Simulation summary

With r²SCAN, we obtain for a neutral missing oxygen atom (V_{O}) in cubic americium dioxide [Fm-3m] (24-atom cell, Am-rich) (remark: doubtful: it includes the strain energy of another functional's geometry) a defect formation energy of -2.32 eV.
With HSE, we obtain for vanadium-site molybdenum (Mo_{V}) (site 2 of 2) in C14 ZrV2 (1 in 24) a substitution energy of -1.14 eV.
Calculations on BaTeI [Immm] with r²SCAN yield an orientationally averaged effective hole mass (harmonic average) of 1.331 m_0.
Calculations on hexagonal titanium iridium silicide (TiIrSi) [P-6m2] with r²SCAN yield an incompressibility of 222 GPa.
Calculations on sulfur-site bromine (Br_{S}) in rhombohedral Cu3VS3Se [R3m] (1 in 12) with HSE (remark: doubtful: it includes the strain energy of another functional's geometry) yield a substitution energy of 0.39 eV.
Calculations on silicon-site tin (Sn_{Si}) (site 3 of 5) in trigonal Ge2Si5C5 [P3m1] (1 in 20) with r²SCAN yield an a of 3.178 Å, a lattice constant c of 16.93 Å, a ⟨d⟩ from the doped site to its 4 NNs of 2.615 Å and a volume change per atom of 0.657 %.
With HISS, we obtain for a neutral missing aluminum atom (V_{Al}) (site 2 of 2) in tetragonal intermetallic NbPt12Al3 [P4/mmm] (32-atom cell) a density of states N(E) averaged over approximately EF ± 0.4 eV of 0.432 states/eV per atom.
With HSE12s, we obtain for a (100) film of Ag4Al3 (about 11 Å thick ({211} on the underlying cubic axes)) (remark: doubtful) a density of states N(E) averaged over approximately EF ± 0.2 eV of 0.378 states/eV per atom.
With optB88-vdW, we obtain for hexagonal intermetallic ZrZn3 [P63/mmc] a density of states N(E) averaged over approximately EF ± 0.4 eV of 0.402 states/eV per atom.
Calculations on the (110) tetragonal intermetallic Hf2ZrNi surface [P4/mmm] (11.2 Å film) with HSE yield a calculated bandgap of 0.00 eV.
Calculations on germanium-site vanadium (site 2 of 2) in monoclinic ordered Sn0.25Ge0.75O2 [C2/m] (1 in 9) with HSE yield a calculated widest band gap in the vicinity of the Fermi level of 3.389 eV, a calculated E_LUMO − E_HOMO of 3.389 eV, a total magnetization of the cell of 1 μ_B and a largest local spin magnetic moment μ_spin of 0.866 μ_B.
With GGA-PBEsol, we obtain for CuNi3Sn2Sb [Cm] a shortest interatomic distance of 2.461 Å.
Calculations on a neutral Ge interstitial in Ba3Ge4 [Cmmm] (28-atom cell, Ba-rich) with PET-OMat-S+D3(BJ) (machine-learned potential) yield a defect formation energy of 1.81 eV.
Calculations on the (11-20) surface of FePt2 [P63/mmc] (8.6 Å film) with HSE (remark: doubtful: it includes the strain energy of another functional's geometry) yield a surface energy per unit area of 1.67 J m⁻².
Calculations on the (010) monoclinic cobalt phosphosulfide surface [P21/c] (13.4 Å film) with r²SCAN+rVV10 yield a calculated bandgap of 0.25 eV. Experimentally, bulk CoPS (pyrite-type derivative, tetragonal) has a band gap of 0.4 eV (298 K).
Calculations on BaFe2Ga5 [C2/m] with HSE yield a calculated bandgap of 0.00 eV.
With revTPSS, we obtain for the (010) surface of LiAlSe2 [Pna21] (12.4 Å film) a VBM depth below vacuum of 6.28 eV.
Calculations on the (110) orthorhombic cesium iodate surface [Pmn21] (15.0 Å film) with HSE12s yield a calculated minimum vertical band gap of 4.801 eV. In the lab, bulk CsIO3 (R3m) shows a band gap of 4.2 eV (powder).
With r²SCAN, we obtain for a substitutional zinc impurity (Zn_{Al}) in hexagonal close-packed aluminum (1 in 48) an a of 2.806 Å, a lattice constant c of 4.690 Å, a ⟨d⟩ from the doped site to its 12 NNs of 2.819 Å and a volume change per atom of -0.141 %.
With r²SCAN, we obtain for nitrogen-site oxygen (O_{N}) (next to 1 Cr) in monoclinic lanthanum zirconium chromium nitride (LaZr2CrN4) [P21/m] (1 in 16) a density of states N(E) averaged over approximately EF ± 0.4 eV of 0.451 states/eV per atom.
Calculations on TaW5Mo2 [I4/mmm] with r²SCAN+SOC yield a density of states N(E) averaged over approximately EF ± 0.4 eV of 0.396 states/eV per atom.
With GGA-PBEsol, we obtain for chromium-site manganese (Mn_{Cr}) in tetragonal chromium nitride [I4/mmm] (1 in 16) (remark: doubtful: the moment doesn't fit the electron count, so bands are partly filled on this k-mesh) a density of states N(E) averaged over approximately EF ± 0.4 eV of 0.469 states/eV per atom, a DOS spin polarization near EF of -4.94 %, a total magnetization of the cell of 0.508 μ_B and a largest local spin magnetic moment μ_spin of 2.520 μ_B.
With SOGGA, we obtain for a neutral manganese-on-gold antisite (Mn_{Au}) (site 2 of 3) in tetragonal intermetallic MnAu7 [I4/mmm] (32-atom cell, Au-rich) (remark: doubtful: it includes the strain energy of another functional's geometry) a defect formation energy of 0.01 eV.
Calculations on tetragonal intermetallic HgMoIr2 [P4/mmm] with r²SCAN yield a volume of 15.9 Å3/atom.